Experimentally, CrTe2 (P-3m1) has a = 3.782, c = 6.02 Å (single crystal, 120 K, single-crystal X-ray diffraction). revTPSS gives 1T-CrTe2 (P-3m1) a cell parameter a of 3.766 angstrom and a lattice constant c of 6.145 angstrom.

DFT (LDA) gives ThCr2Si2-type LaPd₂As₂ a cell parameter a of 4.249 angstrom and a lattice constant c of 10.278 angstrom.

Experiment gives Eu3S4 (I-43d) a = 8.537 Å (Th3P4 type). r2SCANh predicts that Eu3S4 (I-43d) has a cell parameter a of 8.583 angstrom.

Measurements on Ba2MgWO6 (Fm-3m) find a = 8.134 Å (295 K, X-ray diffraction). DFT-PBE gives double perovskite Ba2MgWO6 (Fm-3m) a cell parameter a of 8.174 angstrom.

In experiments on AlVTe2O8 (P21/c), a = 7.935 Å (298 K, X-ray diffraction, on the paper's own axes). BLYP gives AlVTe₂O₈ (P2₁/c) a cell parameter a of 8.672 angstrom, a b-axis lattice constant of 4.942 angstrom, a lattice constant c of 18.110 angstrom and a β angle of 111.89 degrees.

Measurements on Nd3Ga3Ge2O10S3 (P-62c) find a = 10.016, c = 7.337 Å (hexagonal, single crystal). MS2 predicts that Nd3Ga3Ge2O10S3 (P-62c) has a cell parameter a of 10.053 angstrom and a lattice constant c of 7.330 angstrom.

Experiment gives PbCrO4 (P21/c) b = 7.434 Å (290 K, time-of-flight neutron powder diffraction, on the paper's own axes). LAK predicts that monazite-type PbCrO₄ has a cell parameter a of 6.919 angstrom, a b-axis lattice constant of 7.499 angstrom, a lattice constant c of 8.881 angstrom and a β angle of 127.79 degrees.

Experimentally, Ba2YCu3O7 (Pmmm) has a = 3.82, b = 3.885, c = 11.676 Å (diffraction, on the paper's own axes). DFT-r2SCAN gives Ba₂YCu₃O₇ (Pmmm) a cell parameter a of 3.820 angstrom, a b-axis lattice constant of 3.868 angstrom and a lattice constant c of 11.638 angstrom.

Experimentally, LiCl (Fm-3m) has a = 5.14 Å (rock-salt, 323 K, salt in PDMS foam, dry N2, partly dehydrated, in situ XRD). r2SCAN+D3 predicts that rock salt LiCl (Fm3̄m) has a cell parameter a of 5.061 angstrom.

As measured, CdSb (Pbca) has a = 6.47 Å (300 K, on the paper's own axes). vdW-DF2 predicts that CdSb (Pbca) has a cell parameter a of 7.103 angstrom, a b-axis lattice constant of 8.617 angstrom and a lattice constant c of 8.967 angstrom.

Experimentally, VCl2 (P-3m1) has a = 3.601, c = 5.835 Å (CdI2 type). vdW-DF2 predicts that 1T-VCl₂ has a cell parameter a of 3.681 angstrom and a lattice constant c of 5.886 angstrom.

r2SCANh gives BaNd₂Ti₃O₁₀ (P2₁/m) (remark: it relaxed far from the starting structure) a cell parameter a of 7.676 angstrom, a b-axis lattice constant of 7.602 angstrom, a lattice constant c of 14.448 angstrom and a β angle of 97.58 degrees.